## ZnSiN2 [P3m1], (11-20) surface, 4.6 Å film
GLLB-SC results
theoretical minimum vertical band gap: 2.800 eV

## orthorhombic AgBaO<sub>2</sub> [Cmcm, No. 63], (001) surface plane, 8.7 Å thin film
rev-vdW-DF2 results
theoretical minimum vertical band gap: 0.883 eV

## HInO2 [Pmn21], (100) surface, 4.9 Å film
revPBE results
theoretical minimum vertical band gap: 1.582 eV
measured: HInO2 (Pmn21): optical gap 3.7 eV (at an unstated temperature, by diffuse reflectance, on a powder)

## hexagonal diamond elemental silicon, (0001) surface plane, H-terminated 12.7 Å slab
PBEsol results
theoretical minimum vertical band gap: 1.189 eV
measured: bulk Si (phase not stated): smallest direct gap 3.4 eV (4.2 K, at Γ point)

## SnSSe [C2/m]
PBE0@PBE results
theoretical minimum vertical band gap: 2.360 eV

## alpha-dirhodium trioxide
HSE06@PBE results
theoretical minimum vertical band gap: 2.349 eV
measured: Rh2O3 (III, Pbca): band gap 1.2 eV

## rhombohedral BiRh<sub>2</sub>Zr<sub>2</sub>Sb [R3m, No. 160], (11-20) surface plane, 9.0 Å thin film
r²SCAN+rVV10 results
theoretical minimum vertical band gap: 0.293 eV

## rhombohedral ordered In<sub>0.8</sub>Al<sub>0.2</sub>P<sub>0.8</sub>As<sub>0.2</sub> [R3m, No. 160], (11-20) surface plane, 8.3 Å thin film
PBE results
theoretical minimum vertical band gap: 1.466 eV

## monoclinic GeSi<sub>2</sub>N<sub>4</sub> [P2<sub>1</sub>/m, No. 11], (010) surface plane, 7.4 Å thin film
PBE results
theoretical minimum vertical band gap: 1.096 eV

## monoclinic Hf<sub>2</sub>In<sub>2</sub>O<sub>7</sub> [C2/m, No. 12]
HSE06@PBE results
theoretical minimum vertical band gap: 4.253 eV

## anatase hafnium(IV) oxide, (110) surface plane, 7.1 Å thin film
HSE06@PBE results
theoretical minimum vertical band gap: 5.012 eV
measured: bulk HfO2 (monoclinic, P21/c): smallest direct gap 5.61 eV (powder, 300 K, diffuse reflectance)

## α-CsCl [Pm-3m], (110) surface, 8.4 Å film
HSE06 results
theoretical minimum vertical band gap: 5.336 eV
measured: bulk CsCl (Pm-3m): band gap 8.3 eV